Compound & Space group & System & Theory & Mean atomic volume [A^3/atom] & experiment \\
\hline
PrCuO2 & R-3m & -2% uniaxial strain along [1-100] & PET-OMat-S (machine-learned potential) & 17.7 & unstrained PrCuO2 (R-3m): volume = 17.34 Å³/atom (diffraction) \\
ordered Si0.5Ge0.5 & R-3m & +1% biaxial strain in the (0001) plane & PET-MAD-S 1.6 (machine-learned potential) & 21.7 & - \\
Ti4CoAlN2 & P-6m2 & at 4.5 GPa & GGA-PBEsol & 11.8 & - \\
FeCo2Ni3 & C2/m & - & GGA-PBEsol & 10.5 & - \\
ordered InSe0.5S0.5 & P3m1 & at 1.5 GPa & PET-OMAD-S+D3(BJ) (machine-learned potential) & 24.9 & - \\
ordered ZnSe0.4Te0.6 & R3m & - & GGA-PBE & 27.1 & - \\
BiScO3 & R3c & - & GGA-PBE & 14.1 & BiScO3 (C2): volume = 13.73 Å³/atom (diffraction) \\
In4GaAlAs6 & P3m1 & +1.6% biaxial strain in the (0001) plane & PET-OMAD-S (machine-learned potential) & 27.0 & - \\